{"formula": "A-Nd2O3", "xc": "LAK", "magnetic moment per atom [Bohr magnetons per atom]": 1.2}
{"formula": "RbK2FeF5", "sg": "P4/mbm", "xc": "r2SCAN", "magnetic moment per atom [Bohr magnetons per atom]": 0.4}
{"formula": "stannite Cu2MnSnS4", "sg": "I-42m", "case": "+2.25% biaxial strain in the (001) plane", "lab value": "unstrained Cu2MnSnS4 (I-42m): saturation moment per atom 0.5875 μB (in a saturating field, 1.4 K, vibrating-sample magnetometry)", "xc": "PBEsol", "magnetic moment per atom [Bohr magnetons per atom]": 0.6}
{"formula": "L10 CoPt", "sg": "P4/mmm", "lab value": "net moment 1.2 μB/atom", "xc": "PBE", "magnetic moment per atom [Bohr magnetons per atom]": 1.1}
{"formula": "RePtSb", "sg": "F-43m", "xc": "AM05", "magnetic moment per atom [Bohr magnetons per atom]": 0.4}
{"formula": "beta-MnO2", "sg": "P42/mnm", "xc": "RPBE", "magnetic moment per atom [Bohr magnetons per atom]": 0.0}
{"formula": "LaMn5P3", "sg": "Cmcm", "xc": "PBE", "magnetic moment per atom [Bohr magnetons per atom]": 0.0}
{"formula": "WVS4", "sg": "P-6m2", "case": "+1% equibiaxial strain in (0001), other strain components zero", "xc": "PBE+D3(BJ)", "magnetic moment per atom [Bohr magnetons per atom]": 0.1}
{"formula": "Mn2V4Si3Ge2", "sg": "Ibam", "xc": "PBE", "magnetic moment per atom [Bohr magnetons per atom]": 0.5}
{"formula": "hcp Ni", "sg": "P6_3/mmc", "lab value": "Ni (fcc, Fm-3m): saturation moment per atom 0.604 μB", "xc": "r2SCAN", "remark": "doubtful", "magnetic moment per atom [Bohr magnetons per atom]": 0.7}
{"formula": "PVS2Se2", "sg": "P3m1", "xc": "LDA", "magnetic moment per atom [Bohr magnetons per atom]": 0.1}
{"formula": "MnPd", "sg": "Pm-3m", "xc": "LDA", "remark": "not the ground state", "magnetic moment per atom [Bohr magnetons per atom]": 2.1}
{"formula": "RuCoNi3Al5", "sg": "Amm2", "case": "uniaxial strain ε = -1.5% along [010]", "xc": "LDA", "magnetic moment per atom [Bohr magnetons per atom]": 0.0}
{"formula": "LiCoNbO4", "sg": "P4322", "xc": "optB88-vdW", "magnetic moment per atom [Bohr magnetons per atom]": 0.4}
{"formula": "LiScFe2O4", "sg": "P4/mmm", "xc": "r2SCAN", "magnetic moment per atom [Bohr magnetons per atom]": 0.8}
{"formula": "Fe4CoNi", "sg": "Pm", "case": "+2.25% shear strain between [100] and [010]", "xc": "PBEsol", "magnetic moment per atom [Bohr magnetons per atom]": 2.0}
{"formula": "VSnO4", "sg": "Cmmm", "case": "shear strain of +3.6% between the [100] and [001] directions", "xc": "AM05", "magnetic moment per atom [Bohr magnetons per atom]": 0.2}
{"formula": "MnRu3", "sg": "P2/m", "case": "on the lattice of MnFe3", "xc": "PBE", "magnetic moment per atom [Bohr magnetons per atom]": 0.4}
{"formula": "MnIn4", "sg": "Im-3m", "xc": "PBE", "magnetic moment per atom [Bohr magnetons per atom]": 0.0}
{"formula": "Cr2MnSb3", "sg": "P-3m1", "xc": "r2SCAN", "magnetic moment per atom [Bohr magnetons per atom]": 1.6}
{"formula": "Li4TiCrO6", "sg": "C2", "xc": "r2SCAN", "magnetic moment per atom [Bohr magnetons per atom]": 0.2}
{"formula": "Li2GeVO4", "sg": "Pmn2_1", "xc": "PBE+U", "magnetic moment per atom [Bohr magnetons per atom]": 0.0}
{"formula": "KCoF3", "sg": "P4/mmm", "case": "under uniaxial strain of -3% in the [100] direction, other dimensions fixed", "xc": "HSEsol", "magnetic moment per atom [Bohr magnetons per atom]": 0.0}
{"formula": "Co2ZnSn", "sg": "P4/mmm", "case": "↑↓↑↓ spin stacking of (110) planes", "xc": "LDA", "magnetic moment per atom [Bohr magnetons per atom]": 0.0}
{"formula": "CrTiHfN3", "sg": "I4mm", "case": "+6.75% shear strain between [110] and [001]", "xc": "r2SCAN", "magnetic moment per atom [Bohr magnetons per atom]": 0.4}
{"formula": "SrPbRu2O6", "sg": "I-42m", "case": "+2.4% biaxial strain in the (100) plane", "xc": "PBE", "magnetic moment per atom [Bohr magnetons per atom]": 0.4}
{"formula": "Ba2LaFe3O9", "sg": "P-3m1", "xc": "PBE", "magnetic moment per atom [Bohr magnetons per atom]": 0.7}
{"formula": "NiHfO3", "sg": "R-3", "xc": "PBE", "magnetic moment per atom [Bohr magnetons per atom]": 0.4}
{"formula": "BiFeO3", "sg": "R3m", "lab value": "BiFeO3 (perovskite): saturation moment per atom 0.01 μB (in a saturating field, 5 K, weak ferromagnetism of canted antiferromagnet, epitaxial film, SQUID magnetometry)", "xc": "r2SCAN", "magnetic moment per atom [Bohr magnetons per atom]": 0.9}
{"formula": "rutile FeF2", "sg": "P42/mnm", "case": "+1% uniaxial strain along [100]", "lab value": "FeF2 (amorphous): saturation moment per atom 1.3 μB (film, approximate; saturated at high field, below 21 K, magnetization)", "xc": "r²SCAN0", "magnetic moment per atom [Bohr magnetons per atom]": 0.0}
{"formula": "CoPdCu", "sg": "P-3m1", "case": "under biaxial strain of +0.75% in the (0001) plane", "xc": "WC", "magnetic moment per atom [Bohr magnetons per atom]": 0.6}
{"formula": "NaFe5Ta4O18", "sg": "Cm", "xc": "PBE+U", "magnetic moment per atom [Bohr magnetons per atom]": 0.2}